Simulation summary

As substituting for Se (site 2 of 3) in Cd3Se2Te in Fdd2 (1 in 8) was studied in rev-vdW-DF2, where its calculated widest gap near the Fermi level equals 0.206 eV and its calculated gap between filled and empty levels equals 0.000 eV. A substitutional Al impurity at the Sn site in FrSnBr3 in Pm-3m (25% Al doping) was studied in r²SCAN+D3(BJ) (remark: doubtful), where its calculated widest gap near the Fermi level equals 0.446 eV. A substitutional Zn impurity at the Ga site in CuCd2GaS4 in Cm (site fraction 1/4) was studied in r²SCAN+rVV10 (remark: doubtful), where its calculated widest gap near the Fermi level equals 0.581 eV. Ga3PAs2 in P3m1 was studied in GW (G₀W₀@r²SCAN), where its calculated widest gap near the Fermi level equals 1.727 eV and its calculated gap between filled and empty levels equals 1.727 eV. Within HSE06, a substitutional Pb impurity at the Mg site (site 1 of 2) in clinopyroxene magnesium metagermanate (12.5% Pb doping) is found to have a calculated widest gap near the Fermi level of 3.191 eV and a calculated gap between filled and empty levels of 3.191 eV. Experiment gives undoped MgGeO3 (Pbca) an optical gap of 5.68 eV (polycrystal, 295 K, diffuse reflectance). A neutral Sb antisite on the Al site (site 2 of 2) in Ga4Al2AsSb5 in P1 (periodic cell with 36 atoms) was studied in HISS, where its calculated widest gap near the Fermi level equals 0.547 eV and its calculated gap between filled and empty levels equals 0.496 eV. The neutral Mo self-interstitial in Fr2MoOCl5 in I4mm (periodic cell with 36 atoms) was studied in HSE06 (remark: doubtful: the moment doesn't fit the electron count, so bands are partly filled on this k-mesh), where its calculated widest gap near the Fermi level equals 1.214 eV, its calculated gap between filled and empty levels equals 0.000 eV, its net spin moment of the cell equals 5.5 μB and its largest spin moment on one atom equals 2.096 μB. Cs2MgCdP2 in P-4m2 was studied in SCAN+rVV10, where its calculated widest gap near the Fermi level equals 1.135 eV and its calculated gap between filled and empty levels equals 1.135 eV. The neutral I self-interstitial in CsLiI2 in P4/nmm (periodic cell with 64 atoms) was studied in r2SCAN, where its calculated widest gap near the Fermi level equals 3.973 eV and its calculated gap between filled and empty levels equals 0.000 eV. Within PBEsol, a neutral Na-on-Sb antisite in NaBa3SbO6 in R-3c (44-atom cell) is found to have a calculated widest gap near the Fermi level of 3.169 eV and a calculated gap between filled and empty levels of 0.026 eV. Within HSE06, Ga5Al2P4As3 in R3m is found to have a calculated widest gap near the Fermi level of 1.972 eV and a calculated gap between filled and empty levels of 1.972 eV. Within HSEsol, a substitutional In impurity at the Si site in Ag3SiF7 in Cm (site fraction 1/4) is found to have a calculated widest gap near the Fermi level of 2.306 eV, a calculated gap between filled and empty levels of 0.037 eV, a net spin moment of the cell of 1 μB and a largest spin moment on one atom of 0.245 μB.